## C₁₄H₁₄MoO₆ (space group P1̄)
r2SCAN+rVV10 results
nearest neighbours (H–C): 1.08 Å
nearest neighbours (C–O): 1.16 Å
nearest neighbours (C–C): 1.41 Å
nearest neighbours (Mo–C): 1.93 Å

## Ti2Be17 (space group R-3m)
r²SCAN results
mean Bader charge (Ti): 1.32 e

## sodium platinum boride Na₃Pt₉B₅ (space group Cmcm)
r²SCAN results
volume: 14.2 Å³ per atom
experiment: volume 13.97 Å³/atom (diffraction)

## Ta₂NbTe₂Se₄ (space group P3m1)
r2SCAN+rVV10 results
nearest neighbours (Ta–Se): 2.61 Å
nearest neighbours (Nb–Te): 2.78 Å

## Nb-Ni-Ga compound Nb₆NiGa (space group Pm3̄)
r²SCAN results
site moments (Nb): 0.13 μB
site moments (Ni): 0.50 μB

## Y₇O₆F₉ (space group C2)
r2SCAN shifted to the HSE06 gap results
onset of direct absorption at 1 per μm: 7.09 eV
calculated onset above band gap: 0.49 eV
onset of direct absorption at 10 per μm: 7.62 eV
direct absorption at 589 nm: 0.00 per μm
efficiency of an ideal solar cell 0.5 μm thick by direct absorption: 0.0 %

## titanium tin carbide Ti₄SnC₃ (space group P6₃/mmc)
r²SCAN results
bulk modulus: 186 GPa

## In₃UI₂Br₆ (space group C2/m)
r2SCAN+U shifted to the HSE06 gap results
calculated onset above band gap: 0.08 eV
onset of direct absorption at 10 per μm: 1.79 eV
direct absorption at 589 nm: 18 per μm
efficiency of an ideal solar cell 0.5 μm thick by direct absorption: 14.4 %

## Rb5Hg3F12 (space group P-62m)
r²SCAN results
site moments (Hg): 0.11 μB

## Cu₂SiSeS₂ (space group Imm2)
r²SCAN results
electron mass (along a): 0.16 m_e
electron mass (along b): 0.77 m_e
electron mass (along c): 1.6 m_e

## Sr-Ir-Pd-Al compound SrIrPd₂Al₄ (space group R3̄m)
r²SCAN results
states at the Fermi level per eV per atom of its element (Sr 4d): 0.60
states at the Fermi level per eV per atom of its element (Ir 5d): 0.58
states at the Fermi level per eV per atom of its element (Pd 4d): 0.24
states at the Fermi level per eV per atom of its element (Al 3p): 0.36

## La-Cu-Ga-Al compound LaCuGa₂Al₄ (space group P4/mmm)
r²SCAN results
absorption of a small sphere in water (400 to 700 nm): 9.9 μm²/μm³
absorption of a small sphere in water (700 to 1350 nm): 4.4 μm²/μm³